Calculated properties

[GGA-PBE] NaLiNb2O6 (space group R3): electron effective mass m* = 1.19 m_0
[PET-OMAD-S+D3(BJ) (machine-learned potential)] wurtzite CuCl (space group P63mc): min. optical phonon freq. at Γ (imag. as negative) = 19.40 cm⁻¹
[GGA-PBE] TaRuCoAl (space group P4mm): density of states within about 0.2 eV of the Fermi energy = 0.565 states/eV per atom, average electron speed at the Fermi level = 3.292 10⁵ m/s
[rSCAN] Si4TiV (space group Amm2, #38): density of states within about 0.2 eV of the Fermi energy = 0.440 states/eV per atom
[rigid-ion Morse (force field)] Ba2O6SnTi (space group Amm2, #38) (remark: doubtful): volume per atom = 13.4 Å^3/atom
[GGA-PBE] O2Sn, 2D sheet: ionisation energy = 8.33 eV
[DFT-LDA] Hf3Ni4 (space group R-3, #148): calculated Eg = 0.00 eV
[PBEsol+D3(BJ)] AgCuS (space group Cmcm, #63), biaxially strained by -3.6% in the (010) plane (remark: doubtful: it relaxed to a cell whose proportions differ from the given one's by over 8%): volume per atom = 15.7 Å^3/atom; vs measured: unstrained AgCuS (Cmcm): volume = 18.00 Å³/atom (diffraction)
[GGA-PBE] BiC2GaTi4 (space group P-6m2, #187), under uniaxial strain of +0.75% in the [0001] direction: lattice parameter a = 3.184 Å, c-axis lattice parameter = 13.71 Å, density = 6.816 g/cm3, average nearest-neighbor distance = 2.347 Å, shortest Ga–X distance (X in the first shell) = 2.872 Å, longest center-to-vertex distance in the Ga coordination polyhedron = 3.184 Å
[GGA-PBEsol] ordered Ge0.25Si0.75O2 (space group Pmm2, #25): volume per atom = 8.2 Å^3/atom
[GW (G0W0 from PBE)] wurtzite MgO (space group P6_3mc, #186): calculated lowest direct bandgap = 5.559 eV; vs measured: MgO (rock-salt, Fm-3m): band gap = 7.8 eV (approximate)
[PET-OMAD-S (machine-learned potential)] GeAs2S2Te2 (space group I-4m2): volume per atom = 24.0 Å^3/atom